Simulation summary

MgCrMoO4 (P4122) | r2SCAN+U (remark: the magnetic order is undecided) | maximum local moment m$_{max}$: 2.46 μB | volume magnetization μ$_{0M}$: 0.22 T | energy gain of the FM state over the most stable alternative spin configuration: -118 meV per magnetic atom
NbCr$_2$N$_3$ (P$\bar{6}$m2) | DFT-r2SCAN | maximum local moment m$_{max}$: 2.26 μB | volume magnetization μ$_{0M}$: 0.00 T | energy gain of the FM state over the most stable alternative spin configuration: -238 meV per magnetic atom
MnBi$_2$Te$_4$ (R$\bar{3}$m) | r2SCAN+rVV10 | maximum local moment m$_{max}$: 4.47 μB | volume magnetization μ$_{0M}$: 0.00 T | energy gain of the FM state over the most stable alternative spin configuration: -2 meV per magnetic atom; vs expt.: ordered moment = 4.04 μB (for Mn, 10 K, neutron powder diffraction)
K2TcCl6 (Fm-3m) | r2SCAN+rVV10 | maximum local moment m$_{max}$: 2.06 μB | volume magnetization μ$_{0M}$: 0.00 T | energy gain of the FM state over the most stable alternative spin configuration: -13 meV per magnetic atom
Ni$_3$Gd$_2$B$_6$ (Cmmm) | DFT-r2SCAN | maximum local moment m$_{max}$: 6.99 μB | volume magnetization μ$_{0M}$: 1.48 T | abs((N_↑ − N_↓)/(N_↑ + N_↓)) at E$_F$: 31 % | energy gain of the FM state over the most stable alternative spin configuration: 12 meV per magnetic atom
Cu$_2$CaNaN$_2$ (P$\bar{4}$m2) | DFT-r2SCAN (remark: the magnetic order is undecided) | maximum local moment m$_{max}$: 0.25 μB | volume magnetization μ$_{0M}$: 0.13 T | abs((N_↑ − N_↓)/(N_↑ + N_↓)) at E$_F$: 94 % | energy gain of the FM state over the most stable alternative spin configuration: 1.5 meV per magnetic atom
Y$_3$BCF (P$\bar{3}$m1) | DFT-r2SCAN (remark: the magnetic order is undecided) | maximum local moment m$_{max}$: 0.16 μB | volume magnetization μ$_{0M}$: 0.05 T | abs((N_↑ − N_↓)/(N_↑ + N_↓)) at E$_F$: 9 % | energy gain of the FM state over the most stable alternative spin configuration: 0.3 meV per magnetic atom
Co2ZnB2 (Cmmm) | r2SCAN+rVV10 | maximum local moment m$_{max}$: 0.83 μB | volume magnetization μ$_{0M}$: 0.00 T | abs((N_↑ − N_↓)/(N_↑ + N_↓)) at E$_F$: 0.0 % | energy gain of the FM state over the most stable alternative spin configuration: -21.6 meV per magnetic atom
FeVLaB$_6$ (Imm2) | DFT-r2SCAN | maximum local moment m$_{max}$: 1.78 μB | volume magnetization μ$_{0M}$: 0.24 T | abs((N_↑ − N_↓)/(N_↑ + N_↓)) at E$_F$: 29 % | energy gain of the FM state over the most stable alternative spin configuration: 15.3 meV per magnetic atom
Ni$_7$Ca$_4$Ge$_6$ (Im$\bar{3}$m) | DFT-r2SCAN | maximum local moment m$_{max}$: 0.76 μB | volume magnetization μ$_{0M}$: 0.00 T | abs((N_↑ − N_↓)/(N_↑ + N_↓)) at E$_F$: 0.0 % | energy gain of the FM state over the most stable alternative spin configuration: -34 meV per magnetic atom
IrRbO$_3$ (Cmcm) | DFT-r2SCAN | maximum local moment m$_{max}$: 0.31 μB | volume magnetization μ$_{0M}$: 0.01 T | abs((N_↑ − N_↓)/(N_↑ + N_↓)) at E$_F$: 5 % | energy gain of the FM state over the most stable alternative spin configuration: -13 meV per magnetic atom
Ni$_4$YbSi (Cmmm) | DFT-r2SCAN | maximum local moment m$_{max}$: 0.45 μB | volume magnetization μ$_{0M}$: 0.00 T | abs((N_↑ − N_↓)/(N_↑ + N_↓)) at E$_F$: 0.0 % | energy gain of the FM state over the most stable alternative spin configuration: -8 meV per magnetic atom
Ni$_3$V$_2$P$_3$ (Amm2) | DFT-r2SCAN | maximum local moment m$_{max}$: 0.99 μB | volume magnetization μ$_{0M}$: 0.00 T | abs((N_↑ − N_↓)/(N_↑ + N_↓)) at E$_F$: 0.0 % | energy gain of the FM state over the most stable alternative spin configuration: -52 meV per magnetic atom
Mn$_3$V$_2$Si$_2$ (Immm) | DFT-r2SCAN (remark: the magnetic order is undecided) | maximum local moment m$_{max}$: 2.86 μB | volume magnetization μ$_{0M}$: 0.45 T | abs((N_↑ − N_↓)/(N_↑ + N_↓)) at E$_F$: 25 %
Ti$_5$Mg$_3$C$_2$O$_4$ (P3m1) | DFT-r2SCAN (remark: the magnetic order is undecided) | maximum local moment m$_{max}$: 0.16 μB | volume magnetization μ$_{0M}$: 0.03 T | abs((N_↑ − N_↓)/(N_↑ + N_↓)) at E$_F$: 60 % | energy gain of the FM state over the most stable alternative spin configuration: 0.0 meV per magnetic atom
La$_3$Li$_2$O$_6$ (Fmmm) | DFT-r2SCAN (remark: the magnetic order is undecided) | maximum local moment m$_{max}$: 0.23 μB | volume magnetization μ$_{0M}$: 0.00 T | abs((N_↑ − N_↓)/(N_↑ + N_↓)) at E$_F$: 0.0 % | energy gain of the FM state over the most stable alternative spin configuration: -2 meV per magnetic atom
LuTe (P$\bar{6}$m2) | r2SCAN+rVV10 | maximum local moment m$_{max}$: 0.28 μB | volume magnetization μ$_{0M}$: 0.17 T | abs((N_↑ − N_↓)/(N_↑ + N_↓)) at E$_F$: 31 %
Yb$_2$La$_2$Sb$_3$ (I4/mmm) | DFT-r2SCAN (remark: the magnetic order is undecided) | maximum local moment m$_{max}$: 0.16 μB | volume magnetization μ$_{0M}$: 0.01 T | abs((N_↑ − N_↓)/(N_↑ + N_↓)) at E$_F$: 73 % | energy gain of the FM state over the most stable alternative spin configuration: 0.0 meV per magnetic atom
Li3Al (Pm-3m) | DFT-r2SCAN | maximum local moment m$_{max}$: 0.06 μB | volume magnetization μ$_{0M}$: 0.06 T | abs((N_↑ − N_↓)/(N_↑ + N_↓)) at E$_F$: 11 % | energy gain of the FM state over the most stable alternative spin configuration: 5 meV per magnetic atom
Nb$_2$TiZr (F$\bar{4}$3m) | DFT-r2SCAN | maximum local moment m$_{max}$: 1.14 μB | volume magnetization μ$_{0M}$: 0.25 T | abs((N_↑ − N_↓)/(N_↑ + N_↓)) at E$_F$: 23 % | energy gain of the FM state over the most stable alternative spin configuration: 62.2 meV per magnetic atom
PaUN2 (P4/mmm) | DFT-r2SCAN (remark: the magnetic order is undecided) | maximum local moment m$_{max}$: 1.38 μB | volume magnetization μ$_{0M}$: 0.32 T | abs((N_↑ − N_↓)/(N_↑ + N_↓)) at E$_F$: 40 % | energy gain of the FM state over the most stable alternative spin configuration: 2.1 meV per magnetic atom
TaLuC (P3m1) | r2SCAN+rVV10 | maximum local moment m$_{max}$: 0.05 μB | volume magnetization μ$_{0M}$: 0.09 T | abs((N_↑ − N_↓)/(N_↑ + N_↓)) at E$_F$: 71 % | energy gain of the FM state over the most stable alternative spin configuration: 11.8 meV per magnetic atom
Yb$_2$O$_2$CN$_2$ (P$\bar{3}$m1) | DFT-r2SCAN (remark: the magnetic order is undecided) | maximum local moment m$_{max}$: 0.93 μB | volume magnetization μ$_{0M}$: 0.25 T | energy gain of the FM state over the most stable alternative spin configuration: 0.0 meV per magnetic atom
Co$_3$ScB$_2$ (P6/mmm) | DFT-r2SCAN | maximum local moment m$_{max}$: 0.54 μB | volume magnetization μ$_{0M}$: 0.05 T | abs((N_↑ − N_↓)/(N_↑ + N_↓)) at E$_F$: 3 % | energy gain of the FM state over the most stable alternative spin configuration: -7.5 meV per magnetic atom
Ti3Os (Fm-3m) | DFT-r2SCAN | maximum local moment m$_{max}$: 1.21 μB | volume magnetization μ$_{0M}$: 0.51 T | abs((N_↑ − N_↓)/(N_↑ + N_↓)) at E$_F$: 8 % | energy gain of the FM state over the most stable alternative spin configuration: 27.5 meV per magnetic atom
Be$_2$CuCo (Fm$\bar{3}$m) | DFT-r2SCAN | maximum local moment m$_{max}$: 1.15 μB | volume magnetization μ$_{0M}$: 0.00 T | abs((N_↑ − N_↓)/(N_↑ + N_↓)) at E$_F$: 0.0 % | energy gain of the FM state over the most stable alternative spin configuration: -84.6 meV per magnetic atom
Li2NiCoO4 (P2/c) | r2SCAN+U | maximum local moment m$_{max}$: 0.99 μB | volume magnetization μ$_{0M}$: 0.00 T | energy gain of the FM state over the most stable alternative spin configuration: -5 meV per magnetic atom
Cu2MnIn (Fm-3m) | DFT-r2SCAN | maximum local moment m$_{max}$: 3.98 μB | volume magnetization μ$_{0M}$: 0.80 T | abs((N_↑ − N_↓)/(N_↑ + N_↓)) at E$_F$: 23 % | energy gain of the FM state over the most stable alternative spin configuration: 54 meV per magnetic atom; vs expt.: saturation magnetisation = 0.77 T (0 K)
Sn$_2$MnF$_6$ (P1) | DFT-r2SCAN | maximum local moment m$_{max}$: 4.18 μB | volume magnetization μ$_{0M}$: 0.00 T | energy gain of the FM state over the most stable alternative spin configuration: -17 meV per magnetic atom
B2 BeCo | DFT-r2SCAN (remark: the magnetic order is undecided) | maximum local moment m$_{max}$: 0.51 μB | volume magnetization μ$_{0M}$: 0.31 T | abs((N_↑ − N_↓)/(N_↑ + N_↓)) at E$_F$: 64 % | energy gain of the FM state over the most stable alternative spin configuration: 3 meV per magnetic atom
VInSe$_2$ (P$\bar{6}$m2) | r2SCAN+rVV10 | maximum local moment m$_{max}$: 1.01 μB | volume magnetization μ$_{0M}$: 0.00 T | abs((N_↑ − N_↓)/(N_↑ + N_↓)) at E$_F$: 0.0 % | energy gain of the FM state over the most stable alternative spin configuration: -39.7 meV per magnetic atom
CrSiSe$_3$ (P312) | r2SCAN+rVV10 | maximum local moment m$_{max}$: 3.08 μB | volume magnetization μ$_{0M}$: 0.33 T | abs((N_↑ − N_↓)/(N_↑ + N_↓)) at E$_F$: 87 % | energy gain of the FM state over the most stable alternative spin configuration: 20 meV per magnetic atom